| crystal | symmetry | system | experimental value | theory | remark | result |
|---|---|---|---|---|---|---|
| LiSnS2 | P-3m1 | (10-10) slab | - | r²SCAN+rVV10 | - | E_surf 0.20 J/m² |
| Be-doped (10^17.18 cm⁻³) GaP alloyed with 26% GaAs and grown at 900 °C with an anion share of 0 | - | - | - | Our DFT code (r²SCAN) | - | log10 of the hole concentration in cm⁻³ 17.15; acceptor ionization energy EA 0.0343 eV; supersaturation (μ − μ_sat) -0.920 eV |
| Y3PtTeI2 | R3m | - | - | optB86b-vdW | - | density ρ 6.58 g cm⁻³; signed distance to the hull of all other phases (positive above) 20 meV atom⁻¹; density of states at the Fermi energy 0.64 per eV per atom |
| β-AgVO3 | Cm | - | AgVO3 (C2/c): volume = 14.08 Å³/atom (diffraction) | r²SCAN+rVV10 | - | mean atomic volume 12.2 Å³/atom |
| Na3RhCl6 | P-31c | - | - | r2SCAN | - | magnetic moment 0.00 μ_B/atom |
| HfCl2 | R-3m | - | - | HSE06+D3 | - | mean atomic volume 20.6 Å³/atom |
| ThO | Fm-3m | - | - | PBE | - | mean atomic volume 16.6 Å³/atom |
| RaBaO2 | Pmmn | - | - | r2SCAN | - | Eb (hydrogenic acceptor) 20.52 meV; hydrogenic acceptor radius 5.0 Å; static relative permittivity εr screening a point charge 74.4 |
| Mg2TiO3 | P6_3/mmc | (10-11) slab | - | r2SCAN | may be polar | E_surf 1.60 J/m² |
| GaP (dopant: Mg, doping level: 1×10¹³/cm³, strain: +0.42%) | - | - | - | VASP (r²SCAN) | - | binding energy 46.4 meV; RMS radius 2.44 nm |
| Pd4InSb3 | Imm2 | - | - | r²SCAN+rVV10 | - | mean atomic volume 20.1 Å³/atom |
| Lu2CdSe4 | Fd-3m | - | - | r²SCAN+rVV10 | - | magnetic moment 0.00 μ_B/atom |
| LiBa2CaBiI4 | Cmc2_1 | interstitial hydrogen atom | - | the study of a defect (r²SCAN, against HSE06's band edges) | - | ΔHf of the defect at EF = E_VBM + Eg/2 in its most favorable growth limit 1.34 eV |
| NbRh | P4/mmm | (110) slab | - | r²SCAN+rVV10 | - | E_vac − EF 4.47 eV |
| KY2AgS4 | R3m | - | - | r2SCAN | - | calculated min. direct gap 2.82 eV |
| Mo Σ5(310) grain boundary co-doped with B and P | - | - | - | Our DFT code (PBE) | - | EGB -0.967 J/m²; GB embrittlement potency 0.035 eV per solute; grain boundary expansion 0.625 Å |
| TaNbO2N2 | P-1 | - | - | r²SCAN+rVV10 | - | density ρ 8.70 g cm⁻³; signed distance to the hull of all other phases (positive above) 0 meV atom⁻¹; E_coh 7.22 eV/atom |
| Zr2TcOs | Fm-3m | (111) slab | - | r2SCAN | - | E_vac − EF 3.63 eV |
| polycrystalline Ag containing 0.2% Sb (grain size 80 nm, Σ5(100) twist boundaries) | - | - | - | Our DFT code (PBE) with saddles | - | activation energy for Ag diffusion at the annealed coverage 0.502 eV; solute concentration in the grain interior 0.198 at%; segregation energy ΔE_seg -0.133 eV |
| La4In | I4/m | (100) slab | - | r²SCAN+rVV10 | - | E_surf 0.98 J/m² |
| RbGeBr3 | P2_1/m | - | - | DD-RSH-CAM with spin-orbit coupling | - | calculated lowest direct band-to-band transition energy minus band gap in DD-RSH-CAM 0.12 eV |
| InOF | R-3m | - | - | r²SCAN+rVV10 | - | formation enthalpy -2.22 eV/atom |
| GaHf11N12 | P-6m2 | compare: mixture | - | RPBE | - | V_RPBE 12.43 Å³/atom; RPBE formation energy -1.361 eV/atom |
| Y2O2(SO4) | C2/c | - | - | HSE06 | - | calculated bandgap 6.97 eV |